Calculated properties

compound & space group & system & functional & computed widest DOS gap near the Fermi level E$_{F}$ [eV] & computed energy gap between occupied and unoccupied states [eV] & experiment \\
\hline
ordered Ga$_{0.875}$Al$_{0.125}$P & No. 8 & B$_{Ga}$ (site 2 of 7), with 14.3% boron & LDA & 0.467 & 0.467 & - \\
α′-AlH$_{3}$ & - & V$_{Al}$ (q = 0) (site 1 of 2), supercell of 72 atoms & HSE06 & 3.590 & 0.000 & undoped AlH3 (R-3c): optical gap = 3.72 eV (powder, UV-vis diffuse reflectance absorption edge) \\